First-principles data

(C<sub>4</sub>H<sub>4</sub>N<sub>2</sub>)(C<sub>2</sub>I<sub>2</sub>) (space group C2/m, No. 12); rev-vdW-DF2; volume 15.7 Å³ per atom
Fe<sub>3</sub>CrO<sub>6</sub> (space group Pna2<sub>1</sub>, No. 33); r²SCAN+U; volume 10.6 Å³ per atom
Fe3Sn2Sb (space group P6/mmm); DFT (PBE); volume 18.2 Å³ per atom
RbAgTiF<sub>7</sub> (space group P2<sub>1</sub>, No. 4); r²SCAN+U; volume 15.7 Å³ per atom
ScMgH5 (space group P4/mmm); DFT (r2SCAN); volume 7.5 Å³ per atom
BaTiO3 (space group P63/mmc); DFT (r2SCAN); volume 13.6 Å³ per atom; vs lab value: BaTiO3 (R3m): volume = 12.85 Å³/atom (diffraction)
PbFe<sub>2</sub>O<sub>4</sub> (space group R3, No. 146); r²SCAN+U; volume 17.4 Å³ per atom
LaRh<sub>3</sub>ZnSi (space group P-6m2, No. 187); DFT (PBEsol); volume 16.6 Å³ per atom